Q: What does DFT-r2SCAN give for lithium beryllium silicate (No. 82)?
A: The crystal density is 2.72 g/cm³, the decomposition energy ΔEd (compound minus competing phases) is 18 meV atom⁻¹ and the cohesive energy (E_coh) is 5.69 eV/atom.
Experimentally, Li2BeSiO4 (liberite, Pc) has a density of 2.688 g/cm³.

Task: estimate the DFT-r2SCAN result for rorisite (calcium chlorofluoride).
Answer: V/N 17.1 Å^3/atom
When it is measured, the volume is 17.23 Å³/atom (diffraction).

Task: estimate the DFT-PBE result for Ti₆OsAs (No. 200).
Answer: V/N 15.9 Å^3/atom

Task: estimate the DFT-r2SCAN result for TlAgPb₂F₆ (No. 156).
Answer: crystal density 7.89 g/cm³, decomposition energy ΔEd (compound minus competing phases) 56 meV atom⁻¹ and cohesive energy (E_coh) 3.69 eV/atom

Q: What does r²SCANh give for CaSc2S4 (Pnma)?
A: The V/N is 20.7 Å^3/atom.
Measurements on it find a volume of 20.63 Å³/atom (diffraction).

Q: What does DFT-PBE give for Mn₄Se₃S (No. 160)?
A: The net magnetic moment μ is 1.25 μB per atom.

Q: What does DFT-r2SCAN give for SrNiRh (No. 74)?
A: The computed VBM–CBM gap is 0.00 eV.

Task: estimate the DFT-r2SCAN result for MnCo₂H₃ (No. 71).
Answer: largest site-resolved magnetic moment 2.97 Bohr magnetons, volume magnetization μ0M 0.00 T, absolute spin polarisation at the Fermi level 0.0 % and energy advantage of parallel spin alignment over the best alternative arrangement -4.9 meV per magnetic atom